{"formula": "HgBr2", "sg": "No. 205", "experiment": "HgBr2 (Cmc21): density 6.06 g/cm³ (293 K), cohesive energy 1.57 eV per atom (heats of formation)", "xc": "r2SCAN+rVV10", "density ρ [g/cc]": 5.99, "cohesive energy Ec [eV per atom]": 1.73}
{"formula": "K2Co3Se4", "sg": "No. 72", "xc": "r2SCAN meta-GGA", "density ρ [g/cc]": 4.31, "cohesive energy Ec [eV per atom]": 3.61}
{"formula": "TaV3B8", "sg": "No. 191", "case": "ion: B, by: vacancy, directions: 1", "xc": "a learned potential (on structures that it relaxed and DFT didn't)", "MLIP energy barrier for boron migration via the vacancy mechanism [eV]": 1.23}
{"formula": "Mg(SO3F)2·4H2O", "sg": "No. 12", "xc": "r2SCAN+rVV10", "total magnetic moment per atom [μB per atom]": 0.00}
{"formula": "LiPbIrF6", "sg": "No. 146", "xc": "r2SCAN meta-GGA", "atomic volume [Å³ per atom]": 13.7}
{"formula": "MgVO3", "sg": "No. 9", "xc": "r2SCAN+U", "theoretical energy band gap [eV]": 0.63}
{"formula": "TaBO4", "sg": "No. 88", "experiment": "TaBO4 (I41/amd): volume 8.82 Å³/atom (diffraction)", "xc": "r2SCANh", "atomic volume [Å³ per atom]": 8.1}
{"formula": "CsCl-type RuAl", "case": "(210) facet", "xc": "r2SCAN meta-GGA", "surface formation energy [J m⁻²]": 2.69}